Calculated properties

intermetallic Au2CuIn [No. 25], lattice fixed to that of Au2AgIn
functional: PBEsol
calculated bandgap: 0.0 eV

L12 TiPt3 [No. 221], -2.4% equibiaxial strain in (001)
functional: MACE-MPA-0 (machine-learned potential)
volume per atom: 15 A^3/atom
experimental value: unstrained TiPt3 (Pm-3m): volume = 14.80 Å³/atom (diffraction)

ordered SnSe0.75S0.25 [No. 221], +2.4% equibiaxial strain in (111)
functional: PBE
volume per atom: 28 A^3/atom

platinum diphosphide (PtP2) [No. 164]
functional: LDA
density of states within about 0.2 eV of the Fermi energy: 0.354 states/eV per atom

ilmenite CdSnO3 [R-3], +2.4% uniaxial strain along [0001], other dimensions held
functional: PBEsol
remark: doubtful
harmonic mean of the directional hole effective masses: 2.367 m_e

ordered Hg0.625Zn0.375S0.5Se0.5 [No. 8]
functional: Stillinger-Weber (force field)
bulk modulus B: 69 GPa

intermetallic AlMoCo2 [No. 65]
functional: PET-OMat-S (machine-learned potential)
bulk modulus B: 200 GPa

ordered In0.25Ga0.75Sb [No. 156]
functional: PBE
min. optical phonon freq. at Γ (imag. as negative): 46.97 cm⁻¹

alpha-CTa2 [No. 164]
functional: r2SCAN
volume per atom: 14 A^3/atom
experimental value: volume = 13.77 Å³/atom (293 K, diffraction)

HfZr3O8 [Immm]
functional: PET-OMat-S (machine-learned potential)
bulk modulus B: 199 GPa

Ti3V3C2N4 [C2/m], -2.4% biaxial strain in the (001) plane
functional: GFN1-xTB (tight binding)
ΔE vs. the undeformed cell: 12.39 meV/atom
mean in-plane normal stress in the tension-positive convention: -10.69 GPa

Fe6CoNi [P4/mmm]
functional: LDA
density of states within about 0.2 eV of the Fermi energy: 0.883 states/eV per atom
spin polarization near E_F: -38.81 %
largest local spin magnetic moment μ_spin: 2.541 μB

TiO2-II [Pbcn], +0.8% uniaxial strain along [001]
functional: PBEsol
remark: without LO-TO splitting
highest Γ-point phonon frequency: 802 cm⁻¹
experimental value: unstrained TiO2 (rutile, P42/mnm): highest zone-centre phonon = 826 cm⁻¹ (B2g, highest Raman-active mode)

ordered Sn0.1Si0.4Ge0.5 [No. 8], -1% uniaxial deformation along [001]
functional: r2SCAN
volume per atom: 22 A^3/atom

ScMn3ZnO8 [P63mc]
functional: r2SCAN
largest local spin magnetic moment μ_spin: 3.260 μB

intermetallic Mo2Ir [No. 225]
functional: PBEsol
volume per atom: 18 A^3/atom